crystal	space group	system	method	remark	WF [eV]	lab value
iron selenide	P4/nmm	2D sheet, 3-layer stack	GGA-PBE	doubtful	4.33	FeSe (P4/nmm): work function = 5.05 eV (on the (001) face, by laser photoemission, on a cleaved crystal)